Computed values

compound & symmetry & system & functional & result & lab value \\
\hline
Ge$_{2}$SCl$_{2}$ & Cmcm & - & r2SCAN+rVV10 & ΔH$_{f}$ -0.7 eV/atom & - \\
LiZr2N3 & Cmcm & - & DFT (r2SCAN) & ΔH$_{f}$ -1.6 eV/atom & - \\
ZnKHF$_{2}$ & P4/mmm & - & r2SCAN+rVV10 & density 3.87 g cm⁻³; energy relative to competing phases 58 meV atom⁻¹; cohesive energy 3.32 eV/atom & - \\
La$_{2}$SbN & P4/nmm & - & r2SCAN with spin-orbit coupling & E$_{inv}$ (r2SCAN, negative for inverted bands) -0.13 eV & - \\
Pd2AgAu & I4/mmm & - & DFT (r2SCAN) & average volume per atom 16 Å3/atom & - \\
SnPd$_{2}$Mg$_{2}$ & R-3m & - & DFT (r2SCAN) & total magnetic moment per atom 0.0 μB/atom & - \\
InSr$_{3}$N & Pm-3m & - & DFT-LDA & ΔH$_{f}$ -0.6 eV/atom & - \\
BeF$_{6}$ & I4/mmm & - & DFT (r2SCAN) & average volume per atom 14 Å3/atom & - \\
IrZr$_{3}$ & I-42m & - & DFT (r2SCAN) & current spin polarization P (majority minus minority) -3 %; minimum plasma frequency over all directions 1.93 eV; ω$_{p}$ (maximum over directions) 2.20 eV; ρ$_{0λ}$ 23.6 10⁻¹⁶ Ω m²; (ρλ)_min (best transport axis) 19.8 10⁻¹⁶ Ω m²; ρ × λ (worst-case axis) 26.0 10⁻¹⁶ Ω m² & - \\
PbSb$_{2}$Te$_{4}$ & R-3m & - & r2SCAN+rVV10 & static k value 157 & - \\
PtPI & F-43m & - & r2SCAN+rVV10 & ΔH$_{f}$ -0.3 eV/atom & - \\
LiNbO3-type GaFeO$_{3}$ & R3c & - & DFT (r2SCAN) & total magnetic moment per atom 0.0 μB/atom & GaFeO3 (orthorhombic Pc2_1n, Pna21): saturation moment per atom = 0.09 μB (ceramic, 5 K, vibrating sample magnetometry) \\
elpasolite ScNaRb$_{2}$F$_{6}$ & - & - & hybrid DFT (HSE06) & theoretical band gap E$_{g}$ 9.4 eV & - \\
Ti$_{4}$C & R-3m & - & phonons alone in PBEsol, at 300 K & 300 K mean free path of conduction electrons 3.7 nm & - \\
skutterudite IrAs$_{3}$ & - & - & DFT (r2SCAN) & density 8.97 g cm⁻³; energy relative to competing phases -79 meV atom⁻¹; cohesive energy 4.43 eV/atom & density = 9.12 g/cm³ (skutterudite, 298 K, X-ray density) \\
xenotime YPO$_{4}$ & I4$_{1}$/amd & temperature: 600 & DFT (r2SCAN) & relative weight of four-phonon processes in the scattering of heat-conducting phonons at 600 K (r2SCAN Boltzmann transport) 12 %; Λ at κ$_{cum}$/κ$_{L}$ = 0.5 (r2SCAN phonon BTE, 600 K) 19.5 nm & - \\